Calculated properties

Calculations on Ta3Rb4SbO12 [R3m] with r2SCAN yield a V/N of 13 A^3/atom. With optB86b-vdW, we obtain for HgHfCl4 [C2/c] a V/N of 31 A^3/atom. With r2SCAN, we obtain for the La-Ag-Pb compound LaAgPb [P63mc] a V/N of 28 A^3/atom. With r²SCAN+rVV10, we obtain for SnK2SiH6 [Pm] a V/N of 17 A^3/atom. Calculations on SrSiO3 [Pm-3m] with r2SCAN yield a V/N of 10 A^3/atom. Experimentally, SrSiO3 (C2/c) has a volume of 14.87 Å³/atom (293 K, diffraction). Calculations on rubidium lithium cobalt hydride (RbLiCoH5) [Pmmm] with r2SCAN yield a V/N of 13 A^3/atom. With r2SCAN, we obtain for KGaSnO4 [Pmmn] a V/N of 15 A^3/atom. Calculations on Sc2CS [P63/mmc] with r2SCAN yield a V/N of 15 A^3/atom.